(110) monoclinic NaOH surface, 9.4 Å thick film by LDA → ionisation energy 4.53 eV
(100) orthorhombic HfO2 surface [Pca2_1], 5.2 Å thick film by HSE06@PBE (remark: doubtful: a label or description may not fit the structure that was computed) → ionisation energy 8.65 eV
(11-20) rhombohedral Pb3Cd2SeTe4 surface [R-3m], 8.8 Å thick film by PBEsol → ionisation energy 4.80 eV
Bi3Sb2AsSe3Te6, free-standing 2D crystal by revTPSS (remark: doubtful) → ionisation energy 5.56 eV
tetragonal CdTeMoO6 [P-42_1m], free-standing 2D crystal, 2-layer slab by LDA → ionisation energy 8.33 eV
orthorhombic GeSe, free-standing 2D crystal, 3-layer slab by LDA → ionisation energy 4.79 eV [measured: GeSe (orthorhombic layered, Pnma): ionisation energy = 5.48 eV (XPS)]
(11-20) trigonal ordered Mg0.75Zn0.25O surface [P3m1], 8.2 Å thick film by r²SCAN+D4 → ionisation energy 5.68 eV
(100) perovskite CaMnO3 surface [Pnma], 5.4 Å thick film by r2SCAN (remark: not the ground state) → ionisation energy 5.79 eV
(11-20) trigonal ordered GaAs0.5Sb0.5 surface [P3m1], 10.6 Å thick film by PBE → ionisation energy 4.78 eV
GaN, slab cut parallel to the (10-10) plane, ~11 Å thick by PBE → ionisation energy 5.66 eV
(11-20) trigonal AgCuI2 surface [P3m1], 10.8 Å thick film by r2SCAN → ionisation energy 5.23 eV
(010) monoclinic BaSeS surface [Cc], 4.9 Å thick film by PBE0@PBE → ionisation energy 6.32 eV
Si3GeSn2 [Imm2], (100) surface, 8.2 Å film, hydrogen-capped by PBEsol → ionisation energy 4.42 eV
antifluorite Rb2Se [Fm-3m], (110) surface, 5.7 Å film by PBE → ionisation energy 3.16 eV
(001) columbite-type SnO2 surface, 5.3 Å thick film by HSE06@PBE → ionisation energy 8.71 eV [measured: SnO2 (rutile, P42/mnm): ionisation energy = 8.5 eV]
orthorhombic GeS [Pnma], free-standing 2D crystal, 1L by rVV10 → ionisation energy 5.12 eV [measured: GeS (orthorhombic layered, Pnma): ionisation energy = 5.74 eV (XPS)]
Ge [Ia-3], (110) surface, 7.4 Å film, hydrogen-capped by BLYP → ionisation energy 4.29 eV
(001) tetragonal LiAlO2 surface [P4_12_12], 9.4 Å thick film by PBE → ionisation energy 6.29 eV
alpha-quartz SiO2 [P3221], (0001) surface, 9.1 Å film by PBEsol → ionisation energy 8.38 eV [measured: SiO2 (amorphous): ionisation energy = 9.4 eV]
zinc-blende CdTe [F-43m], (110) surface, 9.1 Å film by PBEsol → ionisation energy 5.25 eV [measured: ionisation energy = 5.8 eV ((110) face)]
(11-20) trigonal ordered Mg0.25Cd0.25Zn0.5O surface [P3m1], 5.0 Å thick film by PBEsol → ionisation energy 5.70 eV
Ga2AlAsSb2 [Imm2], (010) surface, 4.2 Å film by PBEsol → ionisation energy 4.96 eV
(11-20) trigonal ordered Ga0.5Al0.5As surface [P3m1], 6.0 Å thick film by PBEsol → ionisation energy 5.41 eV
InAl2P3, slab cut parallel to the (010) plane, approx. thickness: 12 Å, orientation: {110} (parent cubic basis) by LAK → ionisation energy 5.95 eV
rhombohedral Zn2PI [R3m], free-standing 2D crystal, 4-layer slab by HSE06+D3(BJ) (remark: doubtful: the run may have ended in a false, metastable or unconverged electronic or spin state) → ionisation energy 4.42 eV
(11-20) rhombohedral ordered Mg0.5Cd0.5Te surface [R3m], 7.0 Å thick film by PBE → ionisation energy 5.49 eV
1T-SnSe2 [P-3m1], sheet, 4 layers by rev-vdW-DF2 → ionisation energy 6.04 eV
In2SeS [P-3m1], sheet, 3 layers by r²SCAN+D3(BJ) (remark: doubtful) → ionisation energy 6.09 eV
HgGaAlO4 [R3m], (11-20) surface, 4.7 Å film by PBEsol → ionisation energy 6.83 eV
Al4GeO8 [C2/m], (001) surface, 7.6 Å film by PBEsol → ionisation energy 6.66 eV
(11-20) rhombohedral ordered LiZnP0.5As0.5 surface [R3m], 6.2 Å thick film by LDA → ionisation energy 4.40 eV
(10-10) hexagonal diamond Si surface [P6_3/mmc], H-passivated thin film, t = 6.7 Å by PBE → ionisation energy 4.72 eV